Calculated properties

compound  space group  theory  volume [A^3/atom]  observed
LaMn2Si2  I4/mmm, #139  DFT (r2SCAN)  18  volume = 18.03 Å³/atom (diffraction)
Cs3Cu2NpCl9  C2/m, #12  r²SCAN+rVV10  27  -
Ga2CrSbO8  Cmmm, #65  r²SCAN+U  10  -
AgPdSbTe3  Pnma, #62  r²SCAN+rVV10  27  -
Zr6AlP2  P-62m, #189  DFT (r2SCAN)  20  -
Sc4FeIr3  I4/mmm, #139  DFT (r2SCAN)  17  -
Ni5RhTe12  C2/m, #12  r²SCAN+rVV10  24  -
SrNi2B2C  I4/mmm, #139  DFT (r2SCAN)  12  -
CaScAu2  P4/mmm  DFT (r2SCAN)  21  -
LaRhAl  Pbcm, #57  DFT (r2SCAN)  21  -
NaCaFe2Cl8  P-1, #2  r²SCAN+U+rVV10  27  -
Ta3VO8  Cm  r²SCAN+U  13  -
Nb3Ir2In3  P-62m  DFT (r2SCAN)  18  -
Y6PdAs2Se3  C2/m  DFT (r2SCAN)  24  -
Ti12NbSn3  Pmmm, #47  DFT (r2SCAN)  18  -
Ag2SnF6  P21/c  DFT (r2SCAN)  17  -
MgSi  Cmcm  DFT (r2SCAN)  19  -
Ru2SnGe  P4/mmm  DFT (r2SCAN)  15  -
V6NiAs  Pm-3, #200  DFT (r2SCAN)  13  -
Pd2Zn2In  P4/mbm  DFT (r2SCAN)  16  -
Mg2ZnSi  Amm2, #38  DFT (r2SCAN)  19  -
C4H8ClN5  P-1, #2  r²SCAN+rVV10  9  volume = 9.85 Å³/atom (291 K, diffraction)
MnPd6Au2  C2/m, #12  DFT (r2SCAN)  15  -
SrMgGaGe2  I-4m2, #119  DFT (r2SCAN)  22  -